[RPBE] cubic perovskite BaZrO3, biaxially strained by -1.5% in the (001) plane: CBM effective mass = 0.52 mₑ
[PBEsol] Ag4PdNiSn2 [Pm], +2% biaxial strain in the (001) plane, other dimensions held: near-Fermi-level density of states (DOS, window half-width ≈ 0.2 eV) = 0.430 states/eV per atom, strain energy = 7.345 meV/atom, mean in-plane stress (negative in compression) = 4.841 GPa
[PBE] Na2 Nb1 O6 Ta1 [P4/m, tetragonal]: theoretical density = 5.644 g/cm^3, mean nearest-neighbour distance = 2.104 Å, lattice parameter a = 5.542 Å, lattice constant c = 3.984 Å, average nearest-neighbor distance at the 8-coordinate Na site = 2.659 Å
[MACE-MPA-0 (machine-learned potential)] As1 Ba1 Cl1 Mg1 [P4/nmm, tetragonal] (remark: without LO-TO splitting): highest phonon wavenumber at q = 0 (without LO–TO splitting) = 303 cm^-1
[LDA] In3Ga3S2Se4 [Cm], -2% uniaxial strain along [100]: direction-averaged hole mass mh (harmonic mean) = 0.123 mₑ, strain energy = 1.102 meV/atom, tension-positive uniaxial stress = -0.751 GPa
[PET-MAD-S 1.6+D3(BJ) (machine-learned potential)] Al2 B4 N5 P1 [Amm2, orthorhombic]: enthalpy of formation = -0.42 eV atom⁻¹
[r2SCAN] ordered Ta0.5Nb0.5P [Imm2, orthorhombic], +3% uniaxial strain parallel to [010]: volume per atom = 16.0 Å³/atom
[TPSS] cubic perovskite PbTiO3: volume per atom = 12.2 Å³/atom; vs measured: PbTiO3 (P4mm): volume = 12.68 Å³/atom (298 K, diffraction)